Computed values

TaPd2Ni (I4/mmm) / HSE06 / V/N: 14.1 Å^3/atom
Te2SeSO8 (Cm), -0.5% [010] uniaxial strain / r2SCAN / calculated electronic band gap: 3.38 eV
Hg2Pb3S4Se (I-4m2) / HSE06 / V/N: 32.3 Å^3/atom
C4H9PO4Se (Pc), under 4 GPa / HSE06+D3 / calculated smallest direct gap: 5.187 eV
In3Al3P5Sb (P3m1), (10-10) biaxial strain, ε = -3% / HSE06 / mean density of states in a window of roughly ±0.4 eV centred on EF: 0.045 states/eV per atom
Hg5Zn2Se3Te4 (R3m) / Stillinger-Weber (force field) / elastic tensor component C44: 16.02 GPa / Poisson's ratio νH in the Hill approximation: 0.339 / aggregate compressional wave velocity VP: 3.106 km/s / polycrystalline shear wave velocity: 1.532 km/s / Debye temperature from elastic wave velocities: 165.3 K
C6Cl4S6Ru2 (C2/m), at 2 GPa / r2SCAN+rVV10 / V/N: 23.0 Å^3/atom
Cs4Ca2Cl4IBr3 (Amm2), +0.5% [010] uniaxial strain / PET-MAD-S 1.6 (machine-learned potential) / V/N: 38.8 Å^3/atom
PbCl2-type CdF2, (010)-plane biaxial strain: +3%, cell clamped out of plane / HSE06 / calculated smallest direct gap: 4.897 eV / elastic strain energy: 9.798 meV atom⁻¹ / average of the two in-plane principal stresses (tension taken as positive): 4.178 GPa; vs experiment: unstrained CdF2 (Fm-3m): smallest direct gap 8.7 eV
BaSnO3 (R-3m) / DSH / calculated electronic band gap: 5.42 eV; vs experiment: BaSnO3 (perovskite, Pm-3m): band gap 3.1 eV
SrLaAgSe3 (C2/m), (010) biaxial strain, ε = -0.75% / PET-OMAD-S (machine-learned potential) / elastic strain energy: 0.469 meV atom⁻¹ / average of the two in-plane principal stresses (tension taken as positive): -0.379 GPa
Ta2W3Ti2 (R-3m), on the lattice of Ta2W3Mo2 / PBEsol / B0: 227 GPa